1. GeC (P42/mnm): GAM lowest optical phonon at the zone centre (negative if imaginary) 148.2 cm⁻¹
2. zirconium niobium ruthenium carbide ZrNbRuC (P-6m2): GGA-PBEsol lowest optical phonon at the zone centre (negative if imaginary) 48.46 cm⁻¹
3. HgSb2S4 (C2/m): BEEF-vdW energy of formation -0.3 eV per atom
4. SrPbHf2O6 (Imm2): GGA-PBEsol energy of formation -3.1 eV per atom
5. BiSBr (P21/m): HSE06+D3 (remark: without LO-TO splitting) top optical phonon 265 cm⁻¹ [experiment: BiSBr (Pnma): highest zone-centre phonon 286.7 cm⁻¹ (Raman spectroscopy)]
6. ThSF2 (Pmmn): LDA calculated band gap 2.5 eV
7. YScCu2O4 (P-3m1): r²SCAN (remark: doubtful: two programs disagree under PBEsol) hole mass (harmonic mean over directions) 4.672 m_e
8. Mn2OsSn (F-43m), on the lattice of Mn2FeSn: LDA net moment 0.5 μB per atom
9. GeTiS2Se2 (P3m1): rVV10 volume 22 Å³ per atom
10. CaBaF2Br2 (P4mm): revTPSS mean electron mass 0.57 electron masses
11. Ru3Al5 intermetallic (Amm2): GGA-PBEsol density of states within about 0.2 eV of the Fermi level 0.686 states/eV per atom, shear modulus (Hill average) 81.82 GPa, Young's modulus (Hill average) 210.6 GPa, Poisson's ratio (Hill average) 0.287, longitudinal speed of sound in a polycrystal 6.509 km/s, transverse speed of sound in a polycrystal 3.559 km/s
12. Ti2Pb (P63/mmc): HSE shear modulus (Hill average) 60.50 GPa, Young's modulus (Hill average) 155.2 GPa, elastic constant C11 210.6 GPa, elastic constant C12 103.0 GPa, elastic constant C13 47.22 GPa, elastic constant C33 256.2 GPa
13. SrAsH (P21/m), (010) biaxial strain, ε = +1.6%: rVV10+SOC volume 23 Å³ per atom
14. SrInGaSnO6 (R3): r²SCAN volume 13 Å³ per atom
15. AlBNP (Pmc21): evGW0@r2SCAN calculated band gap 1.7 eV
16. LaNaOSe (P4/nmm): optB88-vdW energy of formation -2.6 eV per atom
17. RhIn2 intermetallic (Fm-3m): PBEsol+DMFT largest lasting moment of a d shell in the paramagnet 0.040 μB, largest instantaneous moment of a d shell 1.105 μB, mass enhancement of the quasiparticles 1.054
18. AuPd2In intermetallic (P4/mmm): PET-MAD-S 1.6 (machine-learned potential) shear modulus (Hill average) 45.75 GPa, Young's modulus (Hill average) 122.3 GPa, Poisson's ratio (Hill average) 0.336, longitudinal speed of sound in a polycrystal 3.773 km/s, transverse speed of sound in a polycrystal 1.874 km/s, elastic Debye temperature 244.9 K
19. barium tungsten oxide Ba2WO5 (Pnma), [001] axis strained uniaxially by +3%: PET-MAD-S 1.6 (machine-learned potential) volume 16 Å³ per atom
20. lead magnesium sulfide Pb2MgS3 (P-3m1): HSE calculated smallest direct gap 1.416 eV
21. lanthanum scandium selenide LaScSe2 (R-3m), constrained to the YScSe2 lattice: r²SCAN resistivity at 300 K 22 μΩ cm
22. Ca4Si2Se7S (Pm), (100) biaxial strain, ε = -0.8%: HSE calculated band gap 3.3 eV
23. ordered Sn0.25Si0.75 (Imm2): GFN1-xTB (tight binding) volume 24 Å³ per atom
24. beryllium zinc oxide BeZnO2 (I-42d): r2SCAN-L energy of formation -2.2 eV per atom